Calculated properties

According to AM05, ZnN6 (space group C2) (-1% biaxial strain in the (001) plane) has an electron effective mass of 1.67 m_e.
Experiment gives Ti (P63/mmc) a volume of 17.66 Å³/atom (diffraction). According to MEAM (force field), Ti (space group P6/mmm) has a volume of 17.5 Å³/atom.